α-ZrSi (No. 62), biaxial ε∥ = -1.5%, (010) plane | optB88-vdW | theoretical band gap Eg 0.00 eV; vs experiment: unstrained ZrSi (B27, Pnma): band gap 0 eV (metallic, no gap)
tetragonal RuHfSr2O6 (No. 123) | MACE-MPA-0 (machine-learned potential) (remark: not the ground state) | wavenumber of the lowest-lying optical phonon at the Brillouin zone centre (negative if imaginary) -36.43 cm⁻¹
h-BN (No. 194) | rev-vdW-DF2 | volume per atom 8.9 A^3/atom; vs experiment: volume 9.04 Å³/atom (diffraction)
SiO2 (C2221), -4.5% biaxial strain in the (100) plane, other dimensions held | r2SCAN | nearest-neighbor distance averaged over all atoms 1.602 Å | shortest Si–X distance (X in the first shell) 1.591 Å | longest Si–X distance (X = first-shell neighbor) 1.619 Å